A (11-20)-oriented surface of NiAl (nickel monoaluminide) (P3m1) (6.8 Å film) was studied in PBEsol, where its average nearest-neighbour interatomic distance equals 2.350 Å, its extent of the slab's atomic coordinates along the surface normal equals 6.289 Å and its minimum interatomic distance equals 2.245 Å. Within PBEsol, ordered Hf2Ir2CoNiAl0.5Ga1.5 (Fmm2) is found to have an average distance between Ga and its 8 nearest neighbours of 2.674 Å. Within PBEsol, PdPt2 (I4/mmm) is found to have an atomic volume of 14.8 Å³/atom. Cu substituting for Ge (5-fold site) in CaGe2O5 (Pbam) (1 in 8) was studied in rVV10+U, where its net spin magnetic moment per cell equals 1.001 μ_B and its highest spin moment of any atom equals 0.525 μ_B. Within r2SCAN+SOC, an In dopant on a Si site (In_{Si}) in PdPtSi (P4/nmm) (1 in 8) is found to have a DOS within ~0.4 eV of EF of 0.152 states/eV per atom. Within PET-OMAD-S (machine-learned potential), Ag2SeSiTe2 (Cmc21) is found to have an atomic volume of 27.5 Å³/atom. Within PBEsol, a (100)-oriented surface of B2Ba2CoO6 (C2/m) (4.2 Å film) (remark: not the ground state) is found to have an E_vac − E_CBM of 2.34 eV. Within PBEsol, DyTaO4 (P2/c) (remark: not the ground state) is found to have an atomic volume of 12.2 Å³/atom. When it is measured, the volume is 12.36 Å³/atom (diffraction). The (101) surface of Zr5AlPb2 (I4/mcm) (9.9 Å film) was studied in MACE-MPA-0 (machine-learned potential), where its specific surface energy equals 1.37 J m-2. Within r2SCAN+rVV10, a (010)-oriented surface of GaNi2Y2 (Immm) (13.2 Å film) is found to have a DOS within ~0.2 eV of EF of 0.762 states/eV per atom. Within HISS, the (101) surface of Zr2TaGe2 (P4/mbm) (9.9 Å film) (remark: doubtful: it includes the strain energy of another functional's geometry) is found to have a specific surface energy of 2.51 J m-2. A (110)-oriented surface of Cr2TaW (Fm-3m) (8.6 Å film) was studied in HSE03+SOC, where its DOS within ~0.2 eV of EF equals 0.670 states/eV per atom.